First-principles data

ordered Hf1.5Zr0.5C [R-3m, #166] was studied in r²SCAN, where its volume equals 16.7 Å³/atom.
Within PBEsol, CoCu47Sn16 [Cm, #8] is found to have a volume of 13.8 Å³/atom.
BaCaTi2O6 [Amm2, #38] was studied in r²SCAN, where its volume equals 12.7 Å³/atom.
Within HSEsol, Cs7MnPd4I24 [Cm, #8] is found to have a volume of 39.5 Å³/atom.
Within r2SCAN+rVV10, Hf2Mn [I4/mcm, #140] is found to have a volume of 18.9 Å³/atom.
Within r2SCAN+rVV10, La2AuSb4 [P-4m2, #115] is found to have a volume of 28.8 Å³/atom.
Experimentally, Co3B (Pnma) has a volume of 9.54 Å³/atom (diffraction). Co3B [Pnma, #62] was studied in r²SCAN, where its volume equals 9.2 Å³/atom.
Within r2SCAN+rVV10, ZnHf(BO3)2 [R-3] is found to have a volume of 9.7 Å³/atom.
Li2Mn2Si2O7 [Ama2, #40] was studied in r2SCAN+U, where its volume equals 10.9 Å³/atom.
Within r2SCANh, Sr24W7TeO48 [P-1] is found to have a volume of 14.2 Å³/atom.
Within r²SCAN, Ti2V4O9 [P-3c1, #165] is found to have a volume of 10.1 Å³/atom.
Sc2Rh6B [Fm-3m] was studied in r²SCAN, where its volume equals 14.0 Å³/atom.
As measured, DyTl (Pm-3m) has a volume of 26.22 Å³/atom (diffraction). Within r²SCAN, DyTl [Pm-3m, #221] is found to have a volume of 26.7 Å³/atom.
Within r²SCAN, LaNiBiO [P4/nmm] is found to have a volume of 20.2 Å³/atom.
Ti3S [Cmcm, #63] (spin polarization neglected) was studied in r²SCAN, where its volume equals 15.0 Å³/atom.
Within HSE06, BiInSe [Pnma, #62] is found to have a volume of 31.9 Å³/atom.
Within r2SCAN+rVV10, SnRu15C64O64 [C2/m] is found to have a volume of 15.3 Å³/atom.
As measured, K2Hg3Ge2S8 (Aea2) has a volume of 25.17 Å³/atom (293 K, diffraction). alpha-K2Hg3Ge2S8 was studied in r²SCAN, where its volume equals 26.5 Å³/atom.
Y6GaSe3S2 [C2/m, #12] was studied in r2SCAN+rVV10, where its volume equals 23.2 Å³/atom.
Experiment gives CdTiO3 (R-3) a volume of 11.85 Å³/atom (diffraction). Within r²SCAN, ilmenite CdTiO3 is found to have a volume of 11.8 Å³/atom.
Sc3AsTe2 [C2/m] was studied in r²SCAN, where its volume equals 23.8 Å³/atom.
When Hg0.5Cd0.5O (C2/m) is measured, the volume is 15.04 Å³/atom (diffraction). Within r2SCANh, ordered Hg0.5Cd0.5O [C2/m, #12] is found to have a volume of 16.0 Å³/atom.
Within r2SCAN+rVV10, BeIn2GeN4 [Pmn21, #31] is found to have a volume of 12.1 Å³/atom.
Within r²SCAN, Dy2InTe [P4/mmm, #123] (spin polarization neglected) is found to have a volume of 29.5 Å³/atom.
Experimentally, La2O2Te (I4/mmm) has a volume of 22.26 Å³/atom (diffraction). Within HSE06+D3, La2O2Te [I4/mmm, #139] is found to have a volume of 21.2 Å³/atom.
chalcopyrite CdSnSb2 was studied in HSE06+D3, where its volume equals 33.1 Å³/atom.
Within r2SCAN+rVV10, Cd2ZnSe3 [Imm2, #44] is found to have a volume of 26.2 Å³/atom.
ScIr32In15B32 [C2/m, #12] was studied in r²SCAN, where its volume equals 12.6 Å³/atom.
Ho2GaTe [Cmcm, #63] was studied in r2SCAN+rVV10, where its volume equals 25.4 Å³/atom.
Within r2SCAN+rVV10, AgS2 [Pa-3, #205] is found to have a volume of 19.5 Å³/atom.
SrZr3N4 [I4/mmm] was studied in r²SCAN, where its volume equals 13.2 Å³/atom.
As measured, Mg4Ta2O9 (P-3c1) has a volume of 10.82 Å³/atom (diffraction). Mg4Ta2O9 [P3c1] was studied in r²SCAN, where its volume equals 10.8 Å³/atom.